Computed values

crystal, space group, case, observed, method, remark, result
AlInN₂, #12, -, "Al0.5In0.5N (alloy, wurtzite, P63mc): optical gap 2.56 eV (film, sputtered on sapphire, degenerate n-type 10^20-10^21 cm-3, Burstein-Moss shifted)", HSE06, -, theoretical energy gap 2.80 eV
Ru₂CoNiAl₄, #166, +1.2% axial strain in the [0001] direction, -, PET-OMat-S (machine-learned potential), -, "E(ε) − E(0) 1.603 meV per atom; σ (uniaxial, tension positive) 3.322 GPa"
GeSb2Se4, I-4m2, -, -, PBE, -, cell volume per atom 26.7 A^3/atom
InAlAsBi, #25, -3% biaxial strain parallel to (100), -, PET-MAD-S 1.6+D3(BJ) (machine-learned potential), -, cell volume per atom 28.5 A^3/atom
CrTaNb₄N₆, #156, -, -, MACE-MPA-0 (machine-learned potential), without LO-TO splitting, ω_max(Γ) 567 cm-1
T′-phase Eu₂CuO₄, -, -, -, PBE, -, cell volume per atom 13.3 A^3/atom
WGeSi, I4mm, -, -, PBE, -, unit cell dimension a 3.286 angstrom; c-axis length 8.081 angstrom; D_calc 10.83 g/cm^3; average nearest-neighbour interatomic distance 2.648 angstrom; shortest Ge nearest-neighbour distance 2.646 angstrom; longest Ge–neighbour distance in the first coordination sphere 2.710 angstrom
Cu₂AlGaSe₄, #164, -, -, PBE, -, directional harmonic mean hole mass ⟨1/m_h*⟩⁻¹ 0.551 m_e; Hill-averaged shear modulus G_H 15.71 GPa; Young's modulus (Voigt–Reuss–Hill average) 43.04 GPa; c11 72.76 GPa; c12 30.14 GPa
SnGeO₄, -, "atomically thin sheet, uniaxial strain ε_xx = +0.8%, x ∥ shortest lattice vector", -, PET-MAD-S 1.6 (machine-learned potential), -, lowest q = 0 optical phonon frequency ν_opt (minus sign if imaginary) 126.1 cm-1
GaP, #166, -, GaP (F-43m): volume 20.24 Å³/atom (diffraction), PET-OMat-S (machine-learned potential), -, cell volume per atom 21.1 A^3/atom
KLi7Fe2O6, C2/m, -, -, r2SCAN, -, maximum spin magnetic moment on a single atom 3.500 μB
anti-Ruddlesden-Popper Ba₄Sb₂O, #139, -, -, PBEsol, -, E_f -1.58 eV per atom
PbSnSeTe, R3m, -, -, PBE, -, lowest q = 0 optical phonon frequency ν_opt (minus sign if imaginary) -25.82 cm-1
Fe3Ag, Pm-3m, -, -, PBE, without LO-TO splitting, ω_max(Γ) 299 cm-1
Ge₂NPO, #9, +3.6% biaxial strain parallel to (001), -, PBEsol, -, theoretical energy gap 1.99 eV
TlGaSeTe, -, atomically thin sheet, -, HSE06, -, theoretical smallest direct gap 0.275 eV
anatase TiO₂, #141, +3% biaxial strain parallel to (001), unstrained TiO2 (I41/amd): volume 12.01 Å³/atom (diffraction), GFN1-xTB (tight binding), -, cell volume per atom 10.4 A^3/atom
defect chalcopyrite CdIn₂Te₄, -, -0.8% axial strain in the [001] direction, -, PBEsol, -, ⟨ε_⊥⟩ 0.310 %
Zr₂SiGe, #47, -, -, MACE-MPA-0 (machine-learned potential), -, Hill-averaged shear modulus G_H 44.41 GPa; Young's modulus (Voigt–Reuss–Hill average) 119.1 GPa
GaAl₂PAs₂, #119, "biaxially strained by +3% in the (001) plane, cell otherwise fixed", -, r2SCAN, without LO-TO splitting, ω_max(Γ) 394 cm-1
Li₂CuTlAs₂, #160, under 10 GPa, -, PBEsol, -, density of states within about 0.2 eV of the Fermi energy 0.102 states/eV per atom
Zr₂NbN₃, #164, +2.4% biaxial strain parallel to (11-20), -, PBE, -, density of states within about 0.2 eV of the Fermi energy 0.394 states/eV per atom; E(ε) − E(0) 19.62 meV per atom; average in-plane stress (tensile positive) 11.14 GPa
In3Sc2N5, R-3m, -, -, PET-OMAD-S+D3(BJ) (machine-learned potential), without LO-TO splitting, ω_max(Γ) 609 cm-1
ScTaCl₈, #3, -, -, PET-MAD-S 1.6+D3(BJ) (machine-learned potential), -, cell volume per atom 26.1 A^3/atom